DFT results

1. quartz (SiO2) (P3121), +2% uniaxial deformation along [0001]: BKS (force field) volume 12.9 A^3/atom [measured: unstrained SiO2 (P3221): volume = 12.58 Å³/atom (298 K, diffraction)]
2. Ga5PAs4 (R3m), +1% biaxial strain in the (0001) plane: SevenNet-l3i5 (machine-learned potential) volume 23.4 A^3/atom
3. zinc blende HgSe (F-43m), under biaxial strain of -1.2% in the (111) plane: Stillinger-Weber (force field) volume 27.8 A^3/atom [measured: unstrained HgSe (F-43m): volume = 28.07 Å³/atom (diffraction)]
4. KMgYN2 (P-4m2), at 1 GPa: TPSS volume 21.4 A^3/atom